formula & space group & case & functional & remark & result & experimental value \\
\hline
CePt$_{5}$ & P6/mmm, #191 & - & WC & - & density of states within about 0.2 eV of the Fermi level 1.678 states/eV per atom; spin polarisation near the Fermi level 46.56 %; largest spin moment on one atom 0.416 μB & - \\
Mn2Co3Ga & Cmmm & - & r2SCAN & - & density 8.572 g/cm³; mean distance to the nearest neighbour 2.457 Å; lattice constant a 3.996 Å; lattice constant b 11.99 Å; lattice constant c 2.882 Å; mean distance from the Ga site to its 14 nearest neighbours 2.629 Å & - \\
SrMgZn2H8 & Cmmm & - & GLLB-SC & - & mean electron effective mass 0.42 electron masses & - \\
Tl3Ga3SeS2Te3 & P1 & at 1 GPa & r2SCAN+D3(BJ) & - & calculated smallest direct gap 0.895 eV & - \\
Zn2Sn2Se3Te & Cm & - & PBEsol & doubtful: the gap is so narrow that the bands may be inverted & mean electron effective mass 0.31 electron masses & - \\
Ag$_{2}$Al$_{3}$Ba & P6/mmm, #191 & - & HSE06 & - & calculated band gap 0.0 eV & - \\
B$_{2}$GeO$_{3}$S$_{3}$Zr & P1, #1 & - & PBEsol & - & static dielectric constant 11 & - \\
O$_{4}$PbSr$_{2}$ & P2$_{1}$/m, #11 & - & r2SCAN+rVV10 & - & formation energy -2.1 eV per atom & O4PbSr2 (Pbam): formation enthalpy -1565 kJ/mol, or -2.317 eV/atom (powder, 298.15 K, isoperibol solution calorimetry in 6M HCl) \\